Calculated properties

Formula  Space group  Case  Functional  Result  measured
TiNiPb  F-43m  on the lattice of TiPtPb  r2SCAN0  calculated smallest direct gap 2.078 eV; largest spin moment on one atom 0.000 μB  -
palmierite-type Ba3Nb2O8  -  at 4.5 GPa  DFT-HSE06  calculated smallest direct gap 6.463 eV  -
SnHg5S3TeSe2  Cm  on the lattice of SnPb5S3TeSe2  WC  calculated smallest direct gap 0.274 eV  -
MgBe3S3Se  Pmm2  on the lattice of CdBe3S3Se  mBEEF  calculated smallest direct gap 3.751 eV  -
SbSe2  C2/m  +1% biaxial strain in the (001) plane  DD-RSH-CAM  calculated smallest direct gap 1.143 eV  -
Sn2GeSe6  R-3  -  DFT-HSE06  calculated smallest direct gap 1.234 eV  -
C10H6Cl6N2O2  P-1  -  r2SCAN+D3(BJ)  calculated smallest direct gap 2.982 eV  -
FeBr3  R-3  at 2 GPa  HISS  calculated smallest direct gap 2.996 eV; largest spin moment on one atom 4.134 μB  FeBr3 (R-3) at ambient pressure: ordered moment = 4.9 μB (single crystal, for Fe, 4.8 K, single-crystal neutron diffraction)
Mg2AgAlTe4  I-42m  -  DSH  calculated smallest direct gap 2.959 eV  -
NaGaCl3Br  Cm  -  DFT-HSE06  calculated smallest direct gap 5.370 eV  -
HfZr2SiO8  Immm  -  WC  calculated smallest direct gap 2.464 eV  -
C9H8ClNO3  P-1  at 1.5 GPa  evGW0@r2SCAN  calculated smallest direct gap 5.838 eV  -
CuGaSi2O6  R3  +1% biaxial strain in the (0001) plane  DFT-HSE06  calculated smallest direct gap 2.581 eV; energy relative to the unstrained cell 2.894 meV/atom; mean in-plane stress, positive in tension 5.482 GPa  -
C6H8N2O2  P21/c  -1% biaxial strain in the (010) plane  DFT (LDA)  calculated smallest direct gap 2.341 eV  -
Pt2ZrTeSe5  Cm  -  optPBE-vdW  calculated smallest direct gap 0.517 eV  -
C8H6BrN3O2  P-1  -  TASK  calculated smallest direct gap 3.599 eV  -